Simulation summary

formula & symmetry & system & theory & remark & result & lab value \\
\hline
ordered GeTe$_{0.5}$Se$_{0.5}$ & Pmc2$_1$ & - & B3PW91 & - & calculated min. direct gap 1.225 eV & - \\
CoFeZnO$_4$ & P4$_1$22 & - & PBE+U & - & magnetization M 0.0 Bohr magnetons per atom & - \\
InB$_3$N$_4$ & P$\bar{4}$3m & - & DFT (LDA) & - & average electron effective mass 0.86 m0 & - \\
Al$_2$CuCo & P4/mmm & - & DFT-PBEsol & - & electronic density of states near the Fermi level (within about 0.2 eV) 0.479 states/eV per atom; avg. Fermi velocity v$_F$ 4.639 10⁵ m/s; DOS spin polarization near E$_F$ 1.69 %; highest spin moment of any atom 0.301 μB & - \\
PtPdNiSi6 & Imm2 & - & DFT-r2SCAN & - & calculated electronic band gap 0.0 eV & - \\
ScCl$_3$ & P6$_3$/m & - & rSCAN & doubtful: it includes the strain energy of another functional's geometry & E$_f$ -2.3 eV per atom & ScCl3 (R-3): formation enthalpy = -925.1 kJ/mol (298 K) \\
willemite-II Si$_3$N$_4$ & - & - & GFN1-xTB (tight binding) & - & average electron effective mass 0.76 m0 & Si3N4 (amorphous): electron mass = 0.5 m_e (film, approximate value) \\
Ni$_2$BaP$_2$O$_8$ & R$\bar{3}$ & - & CHGNet 0.3.0 (machine-learned potential) & - & atomic volume 13 Å^3/atom & volume = 11.98 Å³/atom (173 K, diffraction) \\
Co$_2$FeWP$_2$ & Pmc2$_1$ & -1.5% biaxial strain in the (001) plane & DFT-PBE & - & cell parameter a 3.544 Å; cell length b 6.563 Å; cell parameter along the c axis 5.925 Å; volumetric mass density 10.11 g/cc; nearest-neighbor distance averaged over all atoms 2.230 Å; shortest Co nearest-neighbour distance 2.128 Å & - \\
GeBi$_2$Te$_4$ & - & free-standing 2D crystal, +0.5% uniaxial strain in its plane, at right angles to a shortest lattice vector & DFT-PBE & doubtful & electron affinity χ 4.3 eV & - \\
SnSi$_5$ & P3m1 & -2.4% biaxial strain in the (0001) plane & DFT-HSE06 & - & calculated min. direct gap 1.295 eV & - \\
HfTi3O8 & P2/m & - & DFT-HSE06 & - & calculated electronic band gap 3.5 eV & - \\
rocksalt AgCl & Fm$\bar{3}$m & - & DFT-PBEsol & - & static dielectric constant ε$_0$ 12 & static permittivity = 12.3 (cerargyrite) \\
pyrochlore Ta$_2$Cd$_2$O$_7$ & - & +4.5% biaxial strain in the (110) plane & HSE06@PBE & - & calculated electronic band gap 3.2 eV & unstrained Ta2Cd2O7 (Fd-3m): band gap = 3.35 eV \\
ordered Sn$_{0.25}$Si$_{0.25}$Ge$_{0.5}$ & P3m1 & - & DFT-PBE & - & atomic volume 26 Å^3/atom & - \\
Sn$_2$NbS$_6$ & P$\bar{3}$m1 & - & DFT (LDA) & - & atomic volume 20 Å^3/atom & - \\